First-principles data

Q: What does DFT-LDA give for hexagonal GaAs (gallium arsenide) (P6₃/mmc)?
A: The density of states within about 0.2 eV of the Fermi energy is 0.433 states/eV per atom and the avg. Fermi velocity vF is 8.183 10⁵ m/s.

Task: estimate the DFT (PBEsol) result for tetragonal CaAg₂Ge₂ (calcium silver germanide) (I4/mmm).
Answer: out-of-plane (c-axis) ρλ product 11.43 10⁻¹⁶ Ω m²

Q: What does MACE-MPA-0 (machine-learned potential) give for hexagonal Ti₆InSi (titanium indium silicide) (P6̄m2)?
A: The lowest zone-center optical phonon frequency (negative if imaginary) is 98.55 cm^-1.

Q: What does r2SCAN meta-GGA give for monoclinic MgSn₂ intermetallic (C2/m)?
A: The crystal density is 5.754 g cm⁻³, the mean nearest-neighbour (NN) spacing is 3.126 Å, the lattice parameter a is 5.701 Å, the cell length b is 3.401 Å, the c lattice constant is 7.845 Å and the lattice parameter β (conventional cell) is 96.75 degrees.

Task: estimate the r²SCAN+D4 result for tetragonal BeCdSe₂ (beryllium cadmium selenide) (P4̄m2) (on the lattice of BeZnSe2).
Answer: low-frequency dielectric constant 8.5

Q: What does DFT (PBEsol) give for rhombohedral CaCdO₂ (calcium cadmium oxide) (R3̄m)?
A: The bulk modulus K is 129 GPa.

Task: estimate the DFT (PBEsol) result for B11 TiAg (P4/nmm) (+0.8% uniaxial strain along [110]).
Answer: density of states within about 0.2 eV of the Fermi energy 0.449 states/eV per atom, avg. Fermi velocity vF 3.969 10⁵ m/s, total energy per atom referenced to zero strain 0.261 meV per atom and uniaxial stress (tension positive) 0.626 GPa

Task: estimate the r2SCAN meta-GGA result for trigonal Ni₂In₃ intermetallic (P3̄m1).
Answer: average volume per atom 17.6 Å3/atom
Measurements on Ni2In3 (P-3m1) find a volume of 17.65 Å³/atom (diffraction).

Q: What does DFT (PBEsol) give for cubic ZrMoZn₄ intermetallic (F4̄3m) (+1% biaxial strain in the (111) plane)?
A: The lowest zone-center optical phonon frequency (negative if imaginary) is 96.04 cm^-1.

Task: estimate the HSE06+D3(BJ) result for rhombohedral PtTe (platinum telluride) (R3̄m) (remark: without LO-TO splitting).
Answer: top zone-centre optical mode 198 cm^-1
Experimentally, PtTe (R-3m) has a highest zone-centre phonon of 185.1 cm⁻¹ (film, Raman).

Q: What does HSE06 hybrid DFT give for orthorhombic Ga₂Te₃ (gallium(III) telluride) (Imm2)?
A: The calculated smallest valence-to-conduction band gap at the same k-point is 1.154 eV.

Task: estimate the HSE06 hybrid DFT result for tetragonal La₂CdCu intermetallic (P4/mmm) (on the lattice of La2AgCu).
Answer: density of states within about 0.2 eV of the Fermi energy 0.803 states/eV per atom and avg. Fermi velocity vF 3.982 10⁵ m/s

Q: What does r2SCAN meta-GGA give for rhombohedral BaRh₂In intermetallic (R3̄m)?
A: The average volume per atom is 25.9 Å3/atom.

Task: estimate the DFT (PBEsol) result for cubic Sc₂RhZn intermetallic (Fm3̄m).
Answer: lowest zone-center optical phonon frequency (negative if imaginary) 90.38 cm^-1

Task: estimate the HSE12s result for trigonal InGaAsBi (P3m1).
Answer: Hill-averaged shear modulus GH 27.86 GPa, polycrystalline Young's modulus (Hill) 70.61 GPa, c11 91.54 GPa, c12 35.44 GPa, c13 22.97 GPa and c33 109.5 GPa

Task: estimate the DFT (PBEsol) result for trigonal BaLuO₆Cl (P312).
Answer: Hill-averaged shear modulus GH 33.70 GPa, polycrystalline Young's modulus (Hill) 89.75 GPa, c11 183.6 GPa, c12 112.1 GPa and c13 46.07 GPa

Task: estimate the optPBE-vdW result for tetragonal AgCu₂I₄ (silver copper iodide) (P4̄2m) (remark: doubtful: it includes the strain energy of another functional's geometry).
Answer: ΔHf -0.45 eV/atom

Task: estimate the HSE06 hybrid DFT result for cubic ScTiRe₄ intermetallic (F4̄3m) (remark: doubtful: it includes the strain energy of another functional's geometry).
Answer: ΔHf -0.29 eV/atom

Task: estimate the HSE06+D3(BJ) result for AuBiOSe (P4/nmm).
Answer: calculated smallest valence-to-conduction band gap at the same k-point 1.173 eV and reciprocal of the direction-averaged inverse hole effective mass 0.280 m₀

Task: estimate the HSE03 result for trigonal Ta₅Cr intermetallic (P3̄m1).
Answer: calculated band-gap energy 0.00 eV

Q: What does DFT (PBEsol) give for hexagonal AlCo₆P₄ (aluminum cobalt phosphide) (P6̄m2)?
A: The lowest zone-center optical phonon frequency (negative if imaginary) is 142.7 cm^-1, the phonon-limited basal-plane resistivity at 300 K is 90.58 μΩ cm, the phonon-limited resistivity along the c axis at 300 K is 47.44 μΩ cm, the EPC constant λ is 0.406 and the average distance an electron travels between collisions at 300 K is 2.871 nm.

Task: estimate the DFT-LDA result for trigonal Li₃YSc₂S₃Te₃ (P31m) (+0.8% biaxial strain in the (10-10) plane).
Answer: calculated smallest valence-to-conduction band gap at the same k-point 1.395 eV

Task: estimate the r²SCAN+D3(BJ) result for tetragonal SeO₂ (selenium dioxide) (P4₂/mbc) (-3% biaxial strain in the (001) plane).
Answer: total energy per atom referenced to zero strain 5.768 meV per atom and mean biaxial stress (tension positive) -2.322 GPa

Q: What does r2SCAN meta-GGA give for orthorhombic InGa₂SbAs₂ (Imm2)?
A: The ΔHf is -0.32 eV/atom.